Simulation summary

cubic silicon diphosphate (space group Pa-3, cubic) | DFT (LDA) | calculated minimum direct energy gap 5.96 eV
CuAlTe2 (space group I-42d), on the r2SCAN+rVV10 structure | B3LYP | calculated minimum direct energy gap 2.56 eV [lab value: band gap 2.06 eV]
B1 magnesium monoxide | optB88-vdW | calculated minimum direct energy gap 4.81 eV [lab value: band gap 8.0 eV (probably optical gap)]
monoclinic Na2CdGe2Se6 (space group Cc, monoclinic) | r2SCANh | calculated minimum direct energy gap 2.54 eV
orthorhombic zinc monoarsenide, r2SCAN-optimized structure | B3LYP | calculated minimum direct energy gap 1.61 eV
cubic caesium silver bismuth bromide (space group Fm-3m, cubic) | HSEsol | calculated minimum direct energy gap 3.14 eV [lab value: Cs2AgBiBr6 (Fm-3m): smallest direct gap 2.5 eV (film, optical absorption)]
orthorhombic BaTm2ZnO5 (space group Pnma, orthorhombic) | HSE06+D3 (remark: 4f levels left out) | calculated minimum direct energy gap 4.78 eV
sodium β-alumina (NaAl11O17) | hybrid DFT (HSE06) | calculated minimum direct energy gap 6.48 eV [lab value: band gap 6.0 eV (β-alumina)]